First-principles data

According to PET-OMat-S (machine-learned potential), Cu₈Ga (I4/mmm) has a mean atomic volume of 12.1 Å³/atom. According to PET-OMat-S (machine-learned potential), Sc₃RhZn₂ (P4/mmm) has a mean atomic volume of 18.1 Å³/atom. According to SevenNet-0 (machine-learned potential), La₂TaNbO₈ (Cm) has a mean atomic volume of 14.1 Å³/atom. At the PBEsol level, Sc₃InAlN₅ (Imm2) shows a mean atomic volume of 10.9 Å³/atom. According to r2SCAN+SOC, TaVN₂ (Cmc2₁) has a mean atomic volume of 9.7 Å³/atom. At the rev-vdW-DF2 level, Cs₂LiInCl₆ (Fm3̄m) (1 GPa) shows a mean atomic volume of 26.7 Å³/atom. Measurements on Cs2LiInCl6 (R-3m) at ambient pressure find a volume of 28.02 Å³/atom (diffraction). According to r2SCAN+D3(BJ), Hf₄S₅Te₃ (Pm) has a mean atomic volume of 25.9 Å³/atom. At the MACE-MPA-0 (machine-learned potential) level, CdAg₂SnTe₄ (I4̄2m) shows a mean atomic volume of 35.1 Å³/atom. According to GFN1-xTB (tight binding), Ga₆BAs₇ (R3m) has a mean atomic volume of 22.4 Å³/atom. At the PET-OMat-S (machine-learned potential) level, Al₇P₅Sb₂ (R3m) shows a mean atomic volume of 23.2 Å³/atom. According to PBEsol, V₅Sn (Cmmm) has a mean atomic volume of 14.1 Å³/atom. According to r2SCAN0, Rb2LaBiS4 (P2/m) has a mean atomic volume of 29.6 Å³/atom.